First-principles data

orthorhombic Zr7Cr (space group Cmmm) by HSE06 → density of states N(E) averaged over approximately E_F ± 0.2 eV 0.873 states/eV per atom
hexagonal Zr2CuZn6 (space group P6/mmm) by PET-OMAD-S (machine-learned potential) → formation energy from the elements -0.2 eV per atom
cubic ScPdCdZn (space group F-43m) by r2SCAN → formation energy from the elements -0.5 eV per atom
rhombohedral Mn (space group R-3m), ε_biax = -2% in the (0001) plane by HSE06 → cell volume per atom 10 A^3/atom [experiment: unstrained Mn (I-43m): volume 12.21 Å³/atom (298 K, diffraction)]
Nb6Cr (space group C2/m), +1% uniaxial strain along [100] by r2SCAN → lowest optical-branch frequency at the BZ center (negative for an imaginary mode) 90.16 cm^-1
cubic Li4MgZn3As4 (space group P-43m) by PBEsol → signed birefringence (n_ε − n_ω) 0.000
trigonal Pb3SrNb2O9 (space group P-3m1) by r²SCAN+rVV10 → electron effective mass m* 0.52 mₑ
trigonal Ga6N5P (space group P31m) by PET-MAD-S 1.6+D3(BJ) (machine-learned potential) → bulk modulus B 167 GPa